Computed values

* wurtzite ZnO (P6$_3$mc): SevenNet-0 (machine-learned potential) ΔH$_f$ -1.47 eV atom⁻¹ [lab value: formation enthalpy = -348 kJ/mol (hexagonal, 293 K)]
* LaSb$_2$ (Cmce): DFT (PBEsol) ΔH$_f$ -0.90 eV atom⁻¹ [lab value: formation enthalpy = -276 kJ/mol (300 K, direct-reaction isoperibol calorimetry)]
* AuCoNi$_2$Sn$_4$ (P2/m): DFT (PBE) (remark: doubtful: it includes the strain energy of another functional's geometry) ΔH$_f$ -0.17 eV atom⁻¹
* MgIn (P4/mmm): PET-OMat-S (machine-learned potential) (remark: doubtful: it relaxed to a cell whose proportions differ from the given one's by over 8%) ΔH$_f$ -0.10 eV atom⁻¹
* cuprite (Cu$_2$O): DFT (PBE) ΔH$_f$ -0.39 eV atom⁻¹ [lab value: formation enthalpy = -39.8 kcal/mol, or -0.575 eV/atom (298 K)]
* Sb$_4$Se$_3$Te$_3$ (Pm), atomically thin sheet, 1L: PBE+D3(BJ) ΔH$_f$ -0.08 eV atom⁻¹
* TaNiSi (F$\bar{4}$3m): WC (remark: doubtful: it includes the strain energy of another functional's geometry) ΔH$_f$ -0.37 eV atom⁻¹
* Bi$_2$Sb$_2$Se$_3$Te$_3$ (Pm): r2SCAN+rVV10 (remark: doubtful: it includes the strain energy of another functional's geometry) ΔH$_f$ -0.25 eV atom⁻¹
* Si$_3$C$_2$Ge (I$\bar{4}$m2): MACE-MPA-0 (machine-learned potential) ΔH$_f$ 0.04 eV atom⁻¹
* alpha-Si$_3$N$_4$: SCAN (remark: doubtful: it includes the strain energy of another functional's geometry) ΔH$_f$ -1.34 eV atom⁻¹ [lab value: formation enthalpy = -828.7 kJ/mol, or -1.227 eV/atom (powder, 298.15 K, fluorine combustion calorimetry)]
* Sc$_2$In$_2$AlN$_5$ (R3m): BLYP ΔH$_f$ -0.97 eV atom⁻¹
* In$_4$GaAlN$_6$ (Cm): PBEsol+D3(BJ) (remark: doubtful: it includes the strain energy of another functional's geometry) ΔH$_f$ -0.38 eV atom⁻¹
* HfZrCl$_8$ (P2): DFT (PBE) (remark: doubtful: it includes the strain energy of another functional's geometry) ΔH$_f$ -1.91 eV atom⁻¹
* Be$_2$Ge$_2$As$_3$P (Pm): AM05 (remark: doubtful: it includes the strain energy of another functional's geometry) ΔH$_f$ -0.09 eV atom⁻¹
* Al$_2$TaNbO$_8$ (Cm): DFT (PBE) ΔH$_f$ -2.94 eV atom⁻¹
* Mo$_2$S$_3$Se (C2/m): r2SCAN meta-GGA (remark: doubtful: it includes the strain energy of another functional's geometry) ΔH$_f$ -0.91 eV atom⁻¹
* VMoCo$_3$Ni (C2): revPBE (remark: doubtful) ΔH$_f$ -0.02 eV atom⁻¹
* HfZrBr$_7$Cl (P1): PBE+D3(BJ) ΔH$_f$ -1.68 eV atom⁻¹
* HfTi$_2$SiO$_8$ (Pm): WC ΔH$_f$ -3.22 eV atom⁻¹
* Bi$_4$Sb$_2$Te$_4$S$_5$, atomically thin sheet: rev-vdW-DF2 (remark: doubtful: it includes the strain energy of another functional's geometry) ΔH$_f$ -0.22 eV atom⁻¹
* HfTiSi$_2$ (P2$_1$/m): DFT-LDA ΔH$_f$ -0.86 eV atom⁻¹
* ScNb (P$\bar{6}$m2): DFT (PBE) ΔH$_f$ 0.20 eV atom⁻¹
* InAl$_3$Ga$_2$N$_6$ (Cm): DFT (PBEsol) ΔH$_f$ -0.90 eV atom⁻¹
* Ta$_2$Nb$_2$Mo$_2$C$_3$ (C2/m): DFT (PBEsol) ΔH$_f$ -0.46 eV atom⁻¹
* LaIrSi$_3$ (I4mm): rVV10 (remark: doubtful: it includes the strain energy of another functional's geometry) ΔH$_f$ -0.71 eV atom⁻¹
* Hf$_5$N$_5$S$_2$ (C2/m): SCAN (remark: doubtful: it includes the strain energy of another functional's geometry) ΔH$_f$ -1.84 eV atom⁻¹
* Sr$_2$OI$_2$ (Ibam): MACE-MPA-0 (machine-learned potential) ΔH$_f$ -2.31 eV atom⁻¹
* RuGe (Pm$\bar{3}$m): DFT (PBEsol) (remark: doubtful: it includes the strain energy of another functional's geometry) ΔH$_f$ -0.28 eV atom⁻¹
* Li$_2$RhGa (F$\bar{4}$3m): DFT (PBE) (remark: doubtful: it includes the strain energy of another functional's geometry) ΔH$_f$ -0.46 eV atom⁻¹
* TiSi2-type TiGe$_2$: BLYP (remark: doubtful: it includes the strain energy of another functional's geometry) ΔH$_f$ -0.09 eV atom⁻¹
* ScGaO$_3$ (R$\bar{3}$): MACE-MPA-0 (machine-learned potential) ΔH$_f$ -2.80 eV atom⁻¹
* BaSi (Cmcm): DFT (PBE) ΔH$_f$ -0.43 eV atom⁻¹ [lab value: formation enthalpy = -100.2 kJ/mol, or -0.5193 eV/atom (powder, Knudsen effusion vapour pressures)]